Simulation summary

Al2CoMn4V (R3m) was studied in DFT-r2SCAN, where its maximum local moment m_max equals 3.49 μB, its saturation magnetization equals 0.23 T and its spin polarization ratio at the Fermi energy (absolute value) equals 65 %.
When FeF3 (Fd-3m) is measured, the ordered moment is 3.32 μB (for Fe, by neutron scattering). When FeF3 (R-3c) is measured, the saturation magnetisation is 0.004 T (300 K, weak net moment of antiferromagnet). Within DFT-PBE, FeF3 (Fd-3m) is found to have a maximum local moment m_max of 3.85 μB, a saturation magnetization of 0.00 T and a ferromagnetic stabilization energy relative to the lowest competing magnetic order of -168 meV per magnetic atom.
Within r²SCAN+U, F12Fe3Ni2 (C2/m) (remark: the magnetic order is undecided) is found to have a maximum local moment m_max of 4.00 μB, a saturation magnetization of 0.57 T and a ferromagnetic stabilization energy relative to the lowest competing magnetic order of -35.6 meV per magnetic atom.
HO5V4 (C2) was studied in r²SCAN+U, where its maximum local moment m_max equals 1.73 μB, its saturation magnetization equals 0.00 T and its ferromagnetic stabilization energy relative to the lowest competing magnetic order equals -61.1 meV per magnetic atom.